{"compound": "szomolnokite (FeSO4·H2O)", "space_group": "C2/c", "method": "r2SCAN+U", "bulk modulus [GPa]": 52, "experiment": "bulk modulus 45.2 GPa (high-pressure XRD)"}
{"compound": "BaNdV2O6", "space_group": "Fm-3m", "method": "PBE", "bulk modulus [GPa]": 174}
{"compound": "NaAuS", "space_group": "P42/ncm, tetragonal", "method": "r2SCAN+rVV10", "bulk modulus [GPa]": 39}
{"compound": "Eu2VO4", "space_group": "I4/mmm, tetragonal", "method": "r2SCAN+rVV10", "bulk modulus [GPa]": 170}
{"compound": "RhPd3Pt2Si3", "space_group": "Amm2, orthorhombic", "method": "PBE", "bulk modulus [GPa]": 192}
{"compound": "TiCoP", "space_group": "Pnma, orthorhombic", "method": "PBE", "bulk modulus [GPa]": 211}
{"compound": "ZrAuAl", "space_group": "P63/mmc, hexagonal", "method": "r2SCAN", "bulk modulus [GPa]": 135}
{"compound": "PrIrCuGe2", "space_group": "P4/nmm, tetragonal", "method": "PBE", "bulk modulus [GPa]": 117}
{"compound": "Rh2CuBe3", "space_group": "P-3m1, trigonal", "method": "r2SCAN", "bulk modulus [GPa]": 204}
{"compound": "Ba2Mg(BO3)2", "space_group": "R-3m, rhombohedral", "method": "r2SCAN", "bulk modulus [GPa]": 99}
{"compound": "CuZn", "space_group": "Cmmm", "method": "r2SCAN", "bulk modulus [GPa]": 134, "experiment": "CuZn (Pm-3m): bulk modulus 116.2 GPa (from measured elastic constants)"}
{"compound": "ZnBeS2", "space_group": "I-42d", "method": "PBE", "bulk modulus [GPa]": 81}
{"compound": "L12 VRh3", "method": "r2SCAN", "bulk modulus [GPa]": 280}
{"compound": "Sr2Be3O5", "space_group": "P-6, hexagonal", "system": "spin-restricted", "method": "r2SCAN", "bulk modulus [GPa]": 118}
{"compound": "RbRhPb3", "space_group": "P63/mmc, hexagonal", "method": "r2SCAN+rVV10", "bulk modulus [GPa]": 31}
{"compound": "ZrRu6P4", "space_group": "P-6m2, hexagonal", "method": "r2SCAN", "bulk modulus [GPa]": 263}
{"compound": "AgInGeSe4", "space_group": "I-4", "method": "r2SCAN+rVV10", "bulk modulus [GPa]": 37}
{"compound": "Ti2Fe3Sb2", "space_group": "R3m, rhombohedral", "system": "spin-restricted", "method": "r2SCAN+rVV10", "bulk modulus [GPa]": 188}
{"compound": "MgNiGa", "space_group": "P63/mmc", "system": "no spin", "method": "r2SCAN", "bulk modulus [GPa]": 99}
{"compound": "NiGaGe", "space_group": "F-43m, cubic", "method": "r2SCAN", "bulk modulus [GPa]": 120}
{"compound": "MnTcF6", "space_group": "R-3, rhombohedral", "method": "r2SCAN", "bulk modulus [GPa]": 22}
{"compound": "La4LuS4Cl", "space_group": "R-3m, rhombohedral", "system": "spin-restricted", "method": "r2SCAN", "bulk modulus [GPa]": 79}
{"compound": "half-Heusler ThPtSn", "method": "r2SCAN", "bulk modulus [GPa]": 117}
{"compound": "LaBiCu2Se4", "space_group": "P3m1, trigonal", "method": "r2SCAN", "bulk modulus [GPa]": 61}